{"formula": "NaLaRuH6 (sodium lanthanum ruthenium hydride)", "sg": "F-43m", "xc": "r2SCAN+SOC", "cell volume per atom [Å³/atom]": 10.8}
{"formula": "In2SSe2", "sg": "Imm2", "xc": "DFT-PBEsol", "formation energy [eV/atom]": -0.49}
{"formula": "γ-Si3N4", "sg": "Fd-3m", "case": "+1.5% [111] uniaxial strain", "xc": "LAK", "E_strain [meV/atom]": 4.394, "uniaxial normal stress (compression negative) [GPa]": 11.57}
{"formula": "CuAgZnSiS4", "sg": "I-4", "xc": "rSCAN", "directionally averaged hole effective mass (harmonic mean) [m0]": 0.584}
{"formula": "Ti3Mo3Ge2Si", "sg": "P-62m", "case": "+2% [0001] uniaxial strain", "xc": "AM05", "cell volume per atom [Å³/atom]": 15.2}
{"formula": "BaRuNiGe2 (barium ruthenium nickel germanide)", "sg": "I-4m2", "xc": "DFT-r2SCAN", "ρλ along the c-axis [10⁻¹⁶ Ω m²]": 22.84}
{"formula": "SnSe2 (tin selenide)", "sg": "R-3m", "xc": "vdW-DF-cx", "cell volume per atom [Å³/atom]": 27.2, "measured": "SnSe2 (P-3m1): volume 25.73 Å³/atom (diffraction)"}
{"formula": "HfNb3P2 (hafnium niobium phosphide)", "sg": "I4mm", "xc": "DFT-r2SCAN", "crystal density [g/cc]": 8.734, "avg. NN distance r_NN [Å]": 2.611, "unit-cell parameter a [Å]": 3.762, "lattice parameter c [Å]": 13.95, "Nb-site bond distance averaged over the first neighbor shell [Å]": 2.679}
{"formula": "Ti3Ta2NbW3Al3", "sg": "Imm2", "xc": "SevenNet-0 (machine-learned potential)", "formation energy [eV/atom]": -0.25}
{"formula": "Zr2NiAs4 (zirconium nickel arsenide)", "sg": "P-4m2", "xc": "HSE12s+SOC", "mean density of states in a window of roughly ±0.2 eV centred on E_F [states/eV per atom]": 0.270}
{"formula": "RbCrTeS", "sg": "Cm", "xc": "optB86b-vdW+U", "remark": "doubtful: it includes the strain energy of another functional's geometry", "enthalpy of mixing ΔH_mix from the R3m end members RbCrS2 and RbCrTe2 [meV/atom]": 60.66}
{"formula": "Sr-Mg-Cu compound SrMg2Cu", "sg": "R3m", "case": "in the SrMg2Pt lattice", "xc": "DFT-r2SCAN", "in-plane ρλ product [10⁻¹⁶ Ω m²]": 10.53, "ρλ along the c-axis [10⁻¹⁶ Ω m²]": 21.93}
{"formula": "Ca2Rh", "sg": "Fm-3m", "xc": "DFT-PBEsol", "bulk modulus B_0 [GPa]": 44}
{"formula": "LaZnSi (lanthanum zinc silicide)", "sg": "P-6m2", "case": "(0001)-plane biaxial strain: +2%", "xc": "PET-OMAD-S (machine-learned potential)", "lowest zone-centre optic mode frequency (negative when imaginary) [cm⁻¹]": 83.50}
{"formula": "SnO2 (tin oxide)", "sg": "I-4", "xc": "DFT-HSE06", "calculated electronic band gap [eV]": 4.17, "measured": "SnO2 (P42/mnm): band gap 3.6 eV (n-type)"}
{"formula": "Co-In compound CoIn2", "sg": "I4/mcm", "xc": "LDA (VWN)", "remark": "doubtful", "mean density of states in a window of roughly ±0.2 eV centred on E_F [states/eV per atom]": 0.738}
{"formula": "ordered Ba0.25Sr0.5Ca0.25Se0.5S0.5", "sg": "P2/m", "xc": "r2SCAN+D3(BJ)-ATM", "cell volume per atom [Å³/atom]": 29.3}
{"formula": "MgLu3O (magnesium lutetium oxide)", "sg": "Pm-3m", "case": "+3% biaxial strain in (111), no Poisson relaxation", "xc": "DFT-HSE06", "calculated electronic band gap [eV]": 0.00}
{"formula": "CdSbO2F", "sg": "P21/m", "case": "(100)-plane biaxial strain: -0.5%", "xc": "r2SCAN+D3(BJ)", "unit-cell parameter a [Å]": 5.308, "lattice parameter b [Å]": 3.923, "lattice parameter c [Å]": 7.377, "crystal density [g/cc]": 6.211, "avg. NN distance r_NN [Å]": 2.055, "minimum first-shell distance around O [Å]": 1.956}
{"formula": "L10 CoPt", "sg": "P4/mmm", "xc": "MEAM (force field)", "lowest zone-centre optic mode frequency (negative when imaginary) [cm⁻¹]": 176.8}
{"formula": "RbTlSe (rubidium thallium selenide)", "sg": "R3m", "xc": "DFT (LDA)", "lowest zone-centre optic mode frequency (negative when imaginary) [cm⁻¹]": 70.13}
{"formula": "LiYTe2", "sg": "P4/mmm", "xc": "vdW-DF3-opt1", "cell volume per atom [Å³/atom]": 27.9}
{"formula": "W2MoGeC4", "sg": "P3m1", "case": "+1% biaxial strain in (11-20), no Poisson relaxation", "xc": "DFT-r2SCAN", "mean density of states in a window of roughly ±0.2 eV centred on E_F [states/eV per atom]": 0.492, "E_strain [meV/atom]": 4.117, "mean biaxial stress (tension positive) [GPa]": 5.098}
{"formula": "HfZr2S3Se3", "sg": "P3m1", "xc": "HSE06+D3(BJ)", "remark": "without LO-TO splitting", "top zone-centre optical mode [cm⁻¹]": 348}
{"formula": "V-Pd compound VPd2", "sg": "Immm", "xc": "r2SCAN+rVV10+SOC", "cell volume per atom [Å³/atom]": 14.0, "measured": "volume 14.18 Å³/atom (diffraction)"}
{"formula": "InSbTe4", "sg": "C2/m", "xc": "PET-OMAD-S (machine-learned potential)", "cell volume per atom [Å³/atom]": 29.9}
{"formula": "W-Ir-In compound WIr2In", "sg": "P4/mmm", "xc": "DFT-HSE06", "lowest zone-centre optic mode frequency (negative when imaginary) [cm⁻¹]": 101.0}
{"formula": "ordered Sn0.125Si0.875", "sg": "Cm", "case": "(001)-plane biaxial strain: +0.8%", "xc": "GFN1-xTB (tight binding)", "remark": "without LO-TO splitting", "top zone-centre optical mode [cm⁻¹]": 463}
{"formula": "HfZrMoRh", "sg": "P4mm", "xc": "r2SCAN+SOC", "cell volume per atom [Å³/atom]": 17.8}
{"formula": "La-Ca-Al compound La2CaAl", "sg": "P4/mmm", "xc": "MACE-MPA-0 (machine-learned potential)", "lowest zone-centre optic mode frequency (negative when imaginary) [cm⁻¹]": 63.48}
{"formula": "Zr-Pt-Fe-Co compound Zr3Pt6Fe2Co", "sg": "C2/m", "xc": "PET-OMat-S (machine-learned potential)", "formation energy [eV/atom]": -0.75}
{"formula": "ordered Mg0.25Zn0.75S", "sg": "P-4m2", "xc": "DFT-r2SCAN", "cell volume per atom [Å³/atom]": 20.3}